Simulation summary

With PET-OMat-S (machine-learned potential), we obtain for Al3B3N4As2 (space group Amm2) (remark: doubtful: it includes the strain energy of another functional's geometry) a formation enthalpy of -0.35 eV/atom.
Calculations on B2 CuPd (space group Pm-3m, no. 221) with WC yield a mean atomic volume of 13.0 Å³/atom. As measured, CuPd (Pm-3m) has a volume of 13.34 Å³/atom (diffraction).
Calculations on Ca2ZrTiO6 (space group Amm2, no. 38) with SevenNet-l3i5 (machine-learned potential) (remark: doubtful: it relaxed to a cell whose proportions differ from the given one's by over 8%) yield a formation enthalpy of -3.11 eV/atom.
With PBEsol, we obtain for ZrW2MoN4 (space group P2/m) (-2% biaxial strain in the (001) plane) a density of states within about 0.2 eV of the Fermi energy of 0.401 states/eV per atom, an energy difference ΔE with respect to the unstrained lattice of 19.76 meV per atom and an average in-plane normal stress (+ tensile, − compressive) of -15.56 GPa.
Calculations on In2CO (space group R-3m, no. 166) with PBEsol yield a density of states within about 0.2 eV of the Fermi energy of 0.201 states/eV per atom and an average Fermi velocity of 4.936 10⁵ m/s.
Calculations on Ti3PtAl4 (space group Pm, no. 6) (lattice parameters set to Ti3PtSi4 values) with PBEsol yield a density of states within about 0.2 eV of the Fermi energy of 0.548 states/eV per atom.
With PBE, we obtain for Cd2ZnS2Se (space group P3m1, no. 156) (under +4.5% shear between [0001] and [1-100]) an energy difference ΔE with respect to the unstrained lattice of 2.664 meV per atom and a shear stress component of 0.745 GPa.
With PBE, we obtain for hexagonal molybdenum phosphide (under 2.5 GPa) a lowest Γ-point phonon frequency excluding acoustic modes (imaginary reported as negative) of 401.2 1/cm.